Calculated properties

With r2SCAN+rVV10, we obtain for PbGa2InAu2 (#160) a calculated band gap of 0.0 eV. With r2SCAN+rVV10, we obtain for Cs2TlAgCl6 (Fm-3m) a density of 4.52 g/cm³, an energy above competing phases of -29 meV/atom and a cohesive energy of 3.05 eV/atom. With r2SCAN+rVV10, we obtain for the (101) surface of Hf2Ga (I4/mcm) a work function of 3.8 eV. With r2SCAN+rVV10, we obtain for PbSiO4 (I41/amd) a magnetic moment of 0.0 μB/atom. With PBE, we obtain for the (110) surface plane of AuK2 (#140) (remark: perhaps lowered by a distortion) a surface energy of 0.1 J/m2. Calculations on cubic BN, doped with 10^17 cm⁻³ Be, grown at 1100 °C with anion share 0.5 with r2SCAN yield a log10 of the holes per cm³ of 16.63, an acceptor level of 0.174 eV and a supersaturation of -0.350 eV. With r2SCAN, we obtain for BaNa2RbH5 (#5) a volume of 19 Å³/atom. Calculations on 4e15 cm-3 doped 2H-GaN of thickness 16 µm with PBEsol yield an energy above the binaries of 0.0 meV per atom. With r2SCAN+rVV10, we obtain for Zn2EuSb2 (#164) a share of the equilibrium shape on {0001} of 19 %. Calculations on zinc-blende beryllium selenide with HSE06 yield a calculated least direct gap of 5.38 eV. Experiment gives it a smallest direct gap of 5.5 eV (zincblende, direct gap at zone centre). Calculations on RhCaGe (#129) with PBEsol yield a volume of 20 Å³/atom. With r2SCAN+rVV10, we obtain for Tl3RbO2F4 (#26) a volume of 17 Å³/atom. With PBE, we obtain for Au12Cu5Cs2 (#166) a density of 13.02 g/cm³, an energy above competing phases of 96 meV/atom, a cohesive energy of 2.96 eV/atom and a states at Fermi level of 0.25 per eV per atom. With PBE, we obtain for dinickel boride (#140) a volume of 9 Å³/atom. In the lab, Ni2B (I4/mcm) shows a volume of 8.82 Å³/atom (diffraction). With r2SCAN+rVV10, we obtain for caesium sulphide (#164) a volume of 44 Å³/atom. In experiments on Cs2S (Pnma), the volume is 39.93 Å³/atom (diffraction). Calculations on BiCuBa (#194) (compare: mixture) with BEEF-vdW against the same mixture yield an energy in BEEF-vdW above the mixture of its competing phases of 11 meV per atom. Calculations on Mo3Ta5TiLa (#129) with r2SCAN yield a magnetic moment of 0.0 μB/atom. With DD-r2SCANH with spin-orbit coupling, we obtain for 2H-molybdenum(IV) sulfide (#194) a calculated band gap of 1.4 eV. Calculations on NbHf2N3 (#187) with r2SCAN yield a magnetic moment of 0.0 μB/atom. With r2SCAN, we obtain for Cu2O grown in a hydrogen ambient (10^−2 bar, 875 °C, anion share 1) with Na at a doping level of 10^18 cm⁻³ and given a post-growth anneal at 600 °C (remark: hydrogen from H2 or its compound with the anion, whichever gives it the lower chemical potential) an acceptor level of 0.145 eV and a log10 of the compensating charge per cm³ of 16.07. With r2SCAN, we obtain for Ni4La3Si4 (#71) a magnetic moment of 0.0 μB/atom. Calculations on perovskite calcium zirconium sulfide with r2SCAN yield a magnetic moment of 0.0 μB/atom. Calculations on 8 µm of 2H-Al2GaInN4, doped to 2e15 cm⁻³ with PBE bands corrected to HSE06 with PBE electron-phonon scattering, in an energy-diffusion equation yield a field at which electrons ionise 10⁴ times per cm of 3.96 MV/cm. With HSE06+D3, we obtain for Be2TeSe (I-42d) a formation energy of -0.7 eV/atom.